First-principles data

[r2SCAN] Al4 Fe3 Ni1 [P4/mmm, tetragonal]: mean atomic volume = 13 Å³ per atom
[r2SCAN] Nb1 Rh4 Sc3 [P4/mmm, tetragonal]: Im ε_inter at ħω = 0.5 eV = 79, Im ε_inter at ħω = 0.75 eV = 61, Im ε_inter at ħω = 1 eV = 30, Im ε_inter at ħω = 1.25 eV = 31, Im ε_inter at ħω = 1.5 eV = 26, Im ε_inter at ħω = 2 eV = 15
[r2SCAN+rVV10] Ba2 O1 Si1 Sr1 [P4/mmm, tetragonal]: O quadrupolar coupling constant C_Q (absolute value) = 1.21 MHz, maximum oxygen nuclear quadrupole resonance (NQR) frequency = 0.364 MHz
[r2SCAN] Au1 Pd3 Si4 Yb2 [P-4m2, tetragonal]: σ_abs/V for a small spherical nanoparticle in water at λ = 400–700 nm = 28 μm²/μm³, σ_abs/V for a small spherical nanoparticle in water at λ = 700–1350 nm = 5.6 μm²/μm³
[r2SCAN] Al2 Cu2 Ir1 Ni1 Ti2 [P-4m2, tetragonal]: average interband dielectric loss factor ε″ over the 800–2500 nm band = 25
[r2SCAN] Mo5 Ta1 V2 W1 [Cmc21, orthorhombic]: formation energy per atom = -0.1 eV per atom
[r2SCAN+rVV10] As1 Fe1 Ge1 O1 [P4/nmm, tetragonal]: O quadrupolar coupling constant C_Q (absolute value) = 2.76 MHz, maximum oxygen nuclear quadrupole resonance (NQR) frequency = 0.825 MHz
[r2SCAN] Ni3Ir2Pt2 [C2/m]: second-order elastic constant C44 = 123 GPa, second-order elastic constant C55 = 78.3 GPa, second-order elastic constant C66 = 151 GPa, second-order elastic constant C15 = -7.7 GPa, second-order elastic constant C25 = 2.3 GPa, second-order elastic constant C35 = 49.9 GPa
[r2SCAN] Au1 Ni6 Zn5 [P2/m, monoclinic]: nearest-neighbour Ni–Zn distance = 2.45 Å, nearest-neighbour Ni–Au distance = 2.56 Å
[r2SCAN+SOC] Cs1 Ge1 S4 Sc1 [P21/m, monoclinic]: VB spin splitting = 0.00 meV, valence-band linear Rashba/Dresselhaus spin-splitting coefficient = 0.00 eV Å, spin splitting of the conduction band = 0.00 meV, linear spin-splitting coefficient of the conduction band = 0.00 eV Å
[r2SCAN shifted to the HSE06 gap] Ba1 Br1 O4 Ru1 [C2/m, monoclinic]: refractive index n (λ → ∞) = 2.12, high-frequency dielectric constant = 4.50, optical constant n at 589 nm = 1.83, Δn(λ → ∞) = 0.110, birefringence Δn at 589 nm = 0.371, direct-transition absorption onset at α = 1 × 10⁴ cm⁻¹ = 0.99 eV
[r2SCAN+rVV10] Nb2 Se6 Ta1 [C2/m, monoclinic]: N(E_F) = 0.42 per eV per atom
[r2SCAN] Ba2 Ge3 Pt4 Sb1 [P-4m2, tetragonal]: real part of the dielectric function at 633 nm = -4.8, ε″(633 nm) = 20
[r2SCAN] Al3 Ca2 Cu1 Pt4 [P-4m2, tetragonal]: unscreened free-carrier plasma energy ħω_p = 4.19 eV, minimum principal-axis bare plasma energy ħω_p,min = 4.00 eV, first (lowest) plasmon energy = 13.86 eV, plasmonic quality factor −ε_1/ε_2 at 633 nm = 0.53, solar-weighted absorptance of an optically thick sample = 34 %, VLT (10 nm film) = 30 %
[r2SCAN] Ca2 Ge3 Ir4 Ta1 [P-4m2, tetragonal]: resistivity × MFP, worst axis = 90.3 ×10⁻¹⁶ Ω m²
[r2SCAN+rVV10] Na1 Nb1 Te2 [P63/mmc, hexagonal]: E_hull = 4 meV atom⁻¹, E_coh = 3.99 eV per atom, ρ = 6.15 g/cc, ΔH_f (incl. SOC) = -0.758 eV per atom
[r2SCAN] α-elemental gallium (remark: metallic, and in good metals electrons carry most of the heat): K/G = 1.53, longitudinal sound velocity = 4.45 km/s, transverse acoustic velocity = 2.63 km/s, average sound speed v_avg = 2.92 km/s, Debye characteristic temperature = 324 K, amorphous limit of the lattice thermal conductivity = 0.75 W/(m·K) [experiment: mean speed of sound 2.965 km/s (single crystal, 4.2 K), Debye temperature 320 K (compiled low-temperature limit)]
[r2SCAN] strontium vanadate chlorapatite (Sr5V3O12Cl): V 3d electron count per atom (filled states) = 3.0, VBM-referenced center of mass of the occupied V 3d partial DOS = -2.65 eV, O 2p electron count per atom (filled states) = 5.0, VBM-referenced center of mass of the occupied O 2p partial DOS = -1.55 eV, Cl 3p electron count per atom (filled states) = 5.8, VBM-referenced center of mass of the occupied Cl 3p partial DOS = -1.59 eV
[r2SCAN] Al4 Ga1 Pd1 [I41/amd, tetragonal]: real part of the dielectric function at 633 nm = 15, ε″(633 nm) = 19
[r2SCAN+rVV10] C6H9IS3 [P-1, triclinic]: modulus of elasticity in shear = 4.0 GPa, Young's modulus (Y) = 10.7 GPa, Poisson ratio (ν) = 0.33, ρ = 1.98 g/cc, bulk modulus = 10.1 GPa, universal anisotropy index (5G_V/G_R + K_V/K_R − 6) = 4.7
[r2SCAN+SOC] Br3 Cd1 Cl1 Cs2 [Immm, orthorhombic]: VB spin splitting = 0.00 meV, valence-band linear Rashba/Dresselhaus spin-splitting coefficient = 0.00 eV Å, spin splitting of the conduction band = 0.00 meV, linear spin-splitting coefficient of the conduction band = 0.00 eV Å
[r2SCAN] Sn4SbAs5 [I4/mmm]: formation energy per atom = 0.0 eV per atom
[r2SCAN] Cu1 Na4 Pu3 S8 [R-3m, rhombohedral]: unsigned on-site spin magnetic moment (Cu, w/ SOC) = 0.20 Bohr magnetons, unsigned on-site spin magnetic moment (Pu, w/ SOC) = 4.15 Bohr magnetons, total spin moment (SOC included) = 12.52 μB per formula unit
[r2SCAN+U] La3MoO6 [R-3]: ⟨q_Bader⟩(La) = 2.11 e, ⟨q_Bader⟩(Mo) = 1.92 e, ⟨q_Bader⟩(O) = -1.37 e
[r2SCAN] Ga1 Ni3 Sc2 [P63/mmc, hexagonal]: K_0 = 142 GPa
[r2SCAN+U] Cs2 F12 Mn3 Pu1 [C2/m, monoclinic]: calculated VBM-to-CBM gap of the insulating spin channel = 7.07 eV
[r2SCAN] Na4Ga3Si3O12Br [P-43n]: O quadrupolar coupling constant C_Q (absolute value) = 4.86 MHz, maximum oxygen nuclear quadrupole resonance (NQR) frequency = 1.41 MHz, electric field gradient V_zz at Br = 0.00 ×10²¹ V/m²
[r2SCAN shifted to the HSE06 gap] Li3Sm2DySe6 [C2/m] (remark: 4f levels left out): calculated absorption onset energy minus bandgap = 1.08 eV, direct-transition absorption onset at α = 10 × 10⁴ cm⁻¹ = 3.38 eV, α_dir(589 nm) = 0.00 per μm, ideal solar conversion efficiency of a 0.5 micron thick PV cell without phonon-assisted absorption = 1.5 %
[r2SCAN+rVV10] Tl2BiGaI6 [R3]: Ga quadrupolar coupling constant C_Q (absolute value) = 1.56 MHz, maximum gallium nuclear quadrupole resonance (NQR) frequency = 0.778 MHz
[r2SCAN] Ca1 Ga1 Ir1 Sn1 [Cmc21, orthorhombic]: second-order elastic constant C44 = 41.6 GPa, second-order elastic constant C55 = 72.4 GPa, second-order elastic constant C66 = 35.0 GPa
[r2SCAN] As2 Ti1 Zr6 [P-62m, hexagonal]: nearest-neighbour Zr–Ti distance = 2.69 Å, nearest-neighbour Zr–As distance = 2.82 Å
[r2SCAN+rVV10] C32H24N2O2 [P-1]: conduction-band effective mass at 6° from [011] = 2.2 m0, conduction-band effective mass at 22° from [01−1] = 15 m0, effective electron mass at 22° to the a* axis = 26 m0